Simulation summary

| Crystal | Space group | Case | Theory | Remark | Result | experiment |
|---|---|---|---|---|---|---|
| wurtzite GaN | - | [1-100] axis strained uniaxially by +2% | GGA-PBEsol | - | volume 11 Å³/atom | unstrained GaN (P63mc): volume 11.52 Å³/atom (diffraction) |
| ordered NaMnP0.25As0.75 | P4mm, tetragonal | - | GGA-PBEsol | - | lattice constant a 3.993 Å; lattice constant c 13.95 Å; density 4.236 g/cm³; mean distance to the nearest neighbour 2.629 Å; shortest distance from Na to its first shell of neighbours 3.011 Å; longest distance from Na to its first shell of neighbours 3.497 Å | - |
| LiFePO4 | Pnma, orthorhombic | - | GGA-PBE | not the ground state | lattice constant a 10.41 Å; lattice constant b 6.036 Å; lattice constant c 4.733 Å; density 3.522 g/cm³; mean distance to the nearest neighbour 1.705 Å; shortest distance from Fe to its first shell of neighbours 2.058 Å | a = 10.324, b = 6.004, c = 4.694 Å (olivine, powder, Pnma setting, X-ray diffraction, on the paper's own axes), density 3.6 g/cm³ (olivine, theoretical (X-ray) density) |
| Al2SeS | - | sheet, on the lattice of Ga2SeS | r2SCAN meta-GGA | - | electron affinity 3.9 eV | - |